DFT results

Within PBEsol, SrAl2TiO6 (R32) is found to have a computed minimum direct band gap of 1.955 eV. Within PBE+D3, CdZnTe2 (P3m1) is found to have a computed minimum direct band gap of 0.622 eV. A two-dimensional (2D) nanosheet of boron nitride (BN) was studied in PBE, where its computed minimum direct band gap equals 4.690 eV. PbFCl-type lanthanum oxide chloride was studied in HSE06@PBE, where its computed minimum direct band gap equals 6.388 eV. ScBiAl2O6 (R3) (on the lattice of ScBiFe2O6) was studied in HSE06, where its computed minimum direct band gap equals 4.609 eV. Within optB88-vdW, Ge3O8Sn (P2, No. 3) (ε_[001] = +1%, uniaxial) is found to have a computed minimum direct band gap of 1.030 eV. BaO6SrZr2 (P4/mmm, No. 123) (under biaxial strain of +0.75% in the (001) plane) was studied in PBE0@PBE, where its computed minimum direct band gap equals 6.052 eV. Within HSE06@PBE, a sheet of PbSe (+4.8% biaxial strain in its plane) is found to have a computed minimum direct band gap of 1.879 eV. Within GW (G₀W₀@PBE), potassium aluminium tetrafluoride (KAlF4) (I-4m2, No. 119) is found to have a computed minimum direct band gap of 10.73 eV. Within HSE06@PBE, Al4PSb3 (Pmm2) (+1% biaxial strain in the (001) plane) is found to have a computed minimum direct band gap of 1.239 eV. Within B3LYP, Ruddlesden-Popper distrontium stannate (I4/mmm, No. 139) (under biaxial strain of +2% in the (100) plane) is found to have a computed minimum direct band gap of 4.943 eV. Experimentally, unstrained Sr2SnO4 (Cmce) has an optical gap of 4.6 eV (roughly, at an unstated temperature, by optical absorption). niobia (Nb2O5) (Pbam, No. 55) was studied in r2SCAN0, where its computed minimum direct band gap equals 4.905 eV. Measurements on Nb2O5 (orthorhombic, Pbam) find a band gap of 3.5 eV. O2SnZn (P4mm, No. 99) (at a pressure of 0.5 GPa) was studied in HSE06@PBE, where its computed minimum direct band gap equals 2.348 eV. Within PBE0@PBE, S3SeW2 (Pm, No. 6) is found to have a computed minimum direct band gap of 2.507 eV. Zn2SSe (P3m1) was studied in GW (G₀W₀@PBE), where its computed minimum direct band gap equals 2.459 eV. Al2Ga3InSb6 (Cm, No. 8) (uniaxially strained by -2.4% along [010], zero transverse strain) was studied in PBE, where its computed minimum direct band gap equals 0.351 eV. rutile MgF2 (P42/mnm) (-4.5% uniaxial strain along [100], other dimensions held) was studied in LDA, where its computed minimum direct band gap equals 7.064 eV. When unstrained MgF2 (P42/mnm) is measured, the band gap is 12.4 eV (reflectance). Within r2SCAN, SnGeO4 (Cmmm) is found to have a computed minimum direct band gap of 1.679 eV. Within PW91, La2O6PbTi (R-3, No. 148) (under biaxial strain of +3.6% in the (0001) plane) is found to have a computed minimum direct band gap of 2.110 eV. HfS4Sn (P3m1, No. 156) (lattice parameters set to SnPtS4 values) was studied in GLLB-SC, where its computed minimum direct band gap equals 2.189 eV. AlGaPSb (I2_12_12_1, No. 24) ([100]–[001] shear strain: +1.8%) was studied in PBE, where its computed minimum direct band gap equals 0.402 eV. Within HSE06, strontium zirconium oxide (SrZrO3) (Imma, No. 74) is found to have a computed minimum direct band gap of 5.362 eV. Within PBE, GeRb2Se3 (C2/m, No. 12) (under biaxial strain of -1.5% in the (001) plane) is found to have a computed minimum direct band gap of 1.549 eV. Within TPSS, AlGa2InO6 (Cm, No. 8) is found to have a computed minimum direct band gap of 1.820 eV. Within LDA, CdSe6Zn5 (P3m1, No. 156) is found to have a computed minimum direct band gap of 0.842 eV. Measurements on CdSe6Zn5 (alloy, F-43m) find a band gap of 2.43 eV (295 K, free-exciton photoluminescence). Within HSEsol, corundum-type indium sesquioxide is found to have a computed minimum direct band gap of 2.621 eV. In experiments on In2O3 (cubic, Ia-3), the band gap is 2.8 eV (direct). Within PBE0, Pb2MgS2Se (P-3m1) (+3% biaxial strain in the (0001) plane, other dimensions held) is found to have a computed minimum direct band gap of 1.925 eV. Within HSE06@PBE, HfZrO4 (P-4m2) (+3% uniaxial strain along [110], other dimensions held) is found to have a computed minimum direct band gap of 6.101 eV. Within PBE+U, ClMn2P (R-3m, No. 166) (at a pressure of 6 GPa) is found to have a computed minimum direct band gap of 2.279 eV. Ag2InScO4 (P-3m1) (+2% biaxial strain in the (0001) plane) was studied in r2SCAN+rVV10, where its computed minimum direct band gap equals 2.016 eV. GeO6Zr2 (C2, No. 5) (uniaxially strained by +1.5% along [001], zero transverse strain) was studied in PBE, where its computed minimum direct band gap equals 4.586 eV. Ge2SSe (Pmn2_1, No. 31) (under biaxial strain of +0.8% in the (010) plane) was studied in HSE06@PBE, where its computed minimum direct band gap equals 1.591 eV. In the lab, unstrained Ge2SSe (alloy, Pnma) shows a smallest direct gap of 1.38 eV (polarised absorption and photoreflectance).